Computed values

When TaMo2S5Se in P3m1 is calculated with DFT-LDA, the DOS within ~0.2 eV of E_F is 0.268 states/eV per atom.
When L12 Ni3Fe in Pm-3m, #221 (under uniaxial strain of -3% in the [110] direction, other dimensions fixed) is calculated with HSE, the calculated energy band gap is 0.00 eV.
We ran r2SCAN-L on Ti3RuZnCd in I4/mmm, #139 (remark: doubtful: it includes the strain energy of another functional's geometry) and found that its heat of formation is -0.24 eV/atom.
When Hf2Ge in I4/mcm, #140 (shear strain of +4.5% between the [001] and [110] directions) is calculated with PET-OMAD-S (machine-learned potential), the strain energy is 9.947 meV atom⁻¹ and the τ_shear is 3.821 GPa.
When BaLaAgS3 in Cmcm, #63 (uniaxial strain ε = +3% along [001]) is calculated with MACE-MPA-0 (machine-learned potential), the average volume per atom is 27.2 A^3/atom.
When Cs2AgBiBr6 in Fm-3m is calculated with PET-OMAD-S (machine-learned potential), the average volume per atom is 35.0 A^3/atom.
We ran r2SCAN+rVV10 on Sr4Pd4Sb3As in Imm2 and found that its heat of formation is -1.01 eV/atom.
We ran r²SCAN on BeCdSn2P4 in I-4 and found that its bulk modulus is 72 GPa.
We ran r²SCAN on Hf2Mo2CN3 in P4/mmm and found that its average volume per atom is 11.0 A^3/atom.
When SrFeGe in P4/nmm, #129 is calculated with GGA-PBEsol (remark: not the ground state), the lowest optical phonon frequency at Γ (imaginary shown as negative) is 55.77 cm^-1.
We ran DFT-LDA on Ru2CuNi in Pmm2 (on the lattice of Ru2PtNi) and found that its DOS within ~0.2 eV of E_F is 1.023 states/eV per atom and its average Fermi velocity is 3.205 10⁵ m/s.
When GaGeO3 in P-31m, #162 is calculated with r²SCAN, the static dielectric constant is 9.1.
We ran DD-r2SCANH on Lu2S2Te in Immm, #71 and found that its calculated smallest direct gap is 3.270 eV.
When PbSi3CGe3 in Pmm2, #25 ((100) plane strained biaxially by +1.2%) is calculated with GGA-PBEsol, the DOS within ~0.2 eV of E_F is 0.031 states/eV per atom, the strain energy is 3.225 meV atom⁻¹ and the average in-plane normal stress (+ tensile, − compressive) is 2.098 GPa.
When Mg3Hg3Se2S4 in Cm is calculated with PET-MAD-S 1.6 (machine-learned potential), the lowest optical phonon frequency at Γ (imaginary shown as negative) is 26.19 cm^-1.
When B5N4As in I-4m2, #119 is calculated with GGA-PBEsol, the bulk modulus is 301 GPa.
When SrN2 in I4/mmm, #139 is calculated with GGA-PBEsol, the average volume per atom is 14.7 A^3/atom.
When AlB2N3 in P3m1, #156 is calculated with PET-OMAD-S (machine-learned potential), the average volume per atom is 7.4 A^3/atom.
When NbRuIrCo in Pmmm, #47 ((001) plane strained biaxially by +0.8%) is calculated with r²SCAN, the longest Nb bond length in the first coordination shell is 2.705 Å and the ε_⊥ (normal to the (001) plane) is -0.726 %.
When InGaSe2 in R-3m, #166 is calculated with PET-OMAD-S (machine-learned potential), the bulk modulus is 51 GPa.
When V2Co3 in I4/mmm (at 16 GPa) is calculated with r2SCAN+rVV10, the DOS within ~0.2 eV of E_F is 0.765 states/eV per atom, the spin polarisation in the vicinity of the Fermi level is -12.49 % and the maximum local spin moment is 1.539 μB.
When Ga7P4As3 in R3m, #160 (lattice fixed to that of Al7P4As3) is calculated with HSE, the calculated smallest direct gap is 1.916 eV.
We ran MEAM (force field) on L10 FePt (uniaxial strain ε = +3% along [100]) (remark: without LO-TO splitting) and found that its highest phonon wavenumber at q = 0 (without LO–TO splitting) is 236 cm^-1.
We ran LC-ωPBE on GaB3Sb2As2 in Cm (+1% uniaxial strain along [010]) and found that its calculated energy band gap is 5.23 eV.
We ran r²SCAN on Mn2CoGe in F-43m, #216 ((001) plane strained biaxially by -2%) (remark: doubtful: the run may have ended in a false, metastable or unconverged electronic or spin state; without LO-TO splitting) and found that its highest phonon wavenumber at q = 0 (without LO–TO splitting) is 281 cm^-1.
When Cu2SnCl6 in R3, #146 is calculated with PET-OMAD-S+D3(BJ) (machine-learned potential) (remark: without LO-TO splitting), the highest phonon wavenumber at q = 0 (without LO–TO splitting) is 305 cm^-1.
We ran HSE on LuCuO2 in R-3m (+1% biaxial strain in the (10-10) plane) and found that its calculated energy band gap is 3.75 eV.
When Ta4Si2CN in P-3m1, #164 is calculated with r²SCAN, the calculated density is 12.29 g/cm³, the average nearest-neighbour interatomic distance is 2.304 Å, the cell length a is 3.230 Å, the c lattice constant is 12.06 Å and the mean distance d_avg of the 12 nearest atoms from the Si site is 2.927 Å.
When orthorhombic NiGe (uniaxial strain ε = -2% along [001]) is calculated with r²SCAN, the cell length a is 5.320 Å, the lattice constant b is 3.486 Å, the c lattice constant is 5.690 Å, the calculated density is 8.266 g/cm³, the average nearest-neighbour interatomic distance is 2.320 Å and the min. Ni–1NN distance is 2.320 Å. Measurements on NiGe (Pnma) find a = 5.4, b = 3.45, c = 5.85 Å (powder, X-ray diffraction, on the paper's own axes).
When Ti4Ni4In2BiSb in I-4 is calculated with DSH, the calculated energy band gap is 0.19 eV.
We ran GGA-PBEsol on PbGe3 in P-4m2 and found that its heat of formation is 0.19 eV/atom.
We ran GGA-PBEsol on Ti2NiAl3 in R-3m and found that its average volume per atom is 14.6 A^3/atom.